## RuCuBi<sub>2</sub>O<sub>6</sub> (R3, #146), at 6 GPa
r²SCAN results
remark: not the ground state
magnetic moment: 0.3 μB/atom

## LaMnFePb<sub>2</sub> (I-4m2, #119)
WC results
remark: not the ground state
magnetic moment: 1.3 μB/atom

## CoPdNi<sub>2</sub>In (P3m1, #156)
AM05 results
magnetic moment: 0.5 μB/atom

## LaAuCo2 (R3m)
BLYP results
magnetic moment: 0.6 μB/atom

## La<sub>6</sub>GaFeO<sub>2</sub> (Fm-3m, #225)
r²SCAN results
remark: not the ground state
magnetic moment: 0.3 μB/atom

## CaInCrF<sub>6</sub> (P312, #149), on the lattice of CaInVF6
PBEsol results
magnetic moment: 0.3 μB/atom

## wolframite-type NiMoO<sub>4</sub>, -3% biaxial strain in the (001) plane, other dimensions held
HSE06 results
remark: not the ground state
magnetic moment: 0.3 μB/atom

## Li2MoBr6 (R-3)
HSE12s results
magnetic moment: 0.2 μB/atom

## Mn<sub>3</sub>Sn (Fm-3m, #225)
PBEsol results
remark: not the ground state
magnetic moment: 1.7 μB/atom

## TaRu<sub>2</sub>Cu (I-4m2, #119), on the lattice of TaRu2Pt
LDA results
magnetic moment: 0.0 μB/atom

## Sr<sub>2</sub>RuAlO<sub>6</sub> (Fm-3m, #225), +1.5% biaxial strain in the (001) plane
PBEsol results
remark: not the ground state
magnetic moment: 0.3 μB/atom

## CoMoN<sub>2</sub> (P6<sub>3</sub>/mmc, #194), on the lattice of CdMoN2
optB88-vdW+SOC results
magnetic moment: 0.7 μB/atom

## MnFeNiGa (F-43m), at 10 GPa
WC results
magnetic moment: 1.0 μB/atom
lab value: MnFeNiGa (F-43m) at ambient pressure: saturation moment per atom = 0.8625 μB (5 K, SQUID magnetometry)

## Na<sub>2</sub>MoBr<sub>6</sub> (R-3, #148), -1.5% uniaxial strain along [11-20]
SOGGA results
magnetic moment: 0.2 μB/atom

## Ni<sub>9</sub>FeSn<sub>2</sub> (Immm, #71)
rVV10 results
magnetic moment: 0.4 μB/atom

## TiAu<sub>2</sub>Cu (P4/mmm, #123)
r2SCAN+SOC results
magnetic moment: 0.2 μB/atom

## Ba<sub>2</sub>FeInO<sub>6</sub> (Fm-3m, #225)
HSEsol results
remark: not the ground state
magnetic moment: 0.3 μB/atom

## Cu<sub>2</sub>CoI<sub>4</sub> (I-42m, #121)
LDA results
magnetic moment: 0.0 μB/atom

## LiSmS2 (R-3m), +1.12% shear strain between [0001] and [11-20]
r²SCAN results
magnetic moment: 1.2 μB/atom

## MnZnO<sub>2</sub> (P-4m2, #115)
PBEsol results
magnetic moment: 1.2 μB/atom

## B2 CoFe, +2.4% biaxial strain in the (110) plane, other dimensions held
PBEsol results
magnetic moment: 2.3 μB/atom
lab value: unstrained CoFe (CsCl type (B2), Pm-3m): saturation moment per atom = 2.35 μB (atomically ordered)

## MnTe (Cmc2<sub>1</sub>, #36), +2.4% uniaxial strain along [100]
PBEsol results
magnetic moment: 0.0 μB/atom

## FePtSi<sub>2</sub> (P4/mmm, #123)
PBEsol results
magnetic moment: 0.3 μB/atom

## Rh<sub>3</sub>NiGa<sub>2</sub> (P-3m1, #164), +2.25% shear strain between [0001] and [11-20]
r²SCAN results
remark: doubtful: two programs disagree under PBEsol
magnetic moment: 0.3 μB/atom

## Mn<sub>2</sub>C (Pnnm, #58)
LDA results
magnetic moment: 1.5 μB/atom

## MnHfN2 (P3m1), on the lattice of ZnHfN2
HISS results
magnetic moment: 1.2 μB/atom

## CsCl-type MnPd, +2.4% biaxial strain in the (001) plane
PBEsol results
remark: not the ground state
magnetic moment: 2.2 μB/atom

## isoferroplatinum (FePt<sub>3</sub>)
r2SCAN+SOC results
remark: not the ground state
magnetic moment: 1.2 μB/atom
lab value: FePt3 (disordered fcc, Fm-3m): saturation moment per atom = 1 μB (disordered by cold working, low temperature)

## CoZn<sub>3</sub> (I4/mmm, #139), on the lattice of CoPt3
HSE06 results
magnetic moment: 0.5 μB/atom

## CdMn<sub>2</sub>TiO<sub>6</sub> (R3, #146), on the lattice of CdMn2SnO6
HSE06 results
magnetic moment: 0.8 μB/atom

## Ni<sub>6</sub>SiGa (P4/mmm, #123)
optB86b-vdW results
magnetic moment: 0.1 μB/atom

## CaMo<sub>2</sub>O<sub>4</sub> (I4<sub>1</sub>/amd, #141), +1.2% uniaxial strain along [100]
PBEsol results
magnetic moment: 0.0 μB/atom